RbGeCl3 (rubidium germanium chloride) (space group P2_1/m); HSE; calculated smallest direct band-gap energy Eg,dir: 4.63 eV; vs measured: optical gap = 3.9 eV (powder, UV-visible absorption edge)
Zn2GeS4 (space group I-4); r²SCAN with independent particles and HSE06's gap; ε∞ (IPA): 5.63; V-number: 15.7; spread in the absorption edge across light polarizations: 0.12 eV; maximum theoretical power conversion efficiency (PCE) of a solar absorber layer 500 nm thick: 3.0 %; abs. coeff. (589 nm): 0.00 per μm
hexagonal barium zirconium selenide; r²SCAN+rVV10; density ρ: 5.45 g/cc; energy relative to the most stable decomposition products: 76 meV atom⁻¹; cohesive energy (E_coh): 5.15 eV/atom; N(EF): 0.04 per eV per atom
LiBe2B4 (lithium beryllium boride) (space group Immm); r²SCAN; cell volume per atom: 7.8 A^3/atom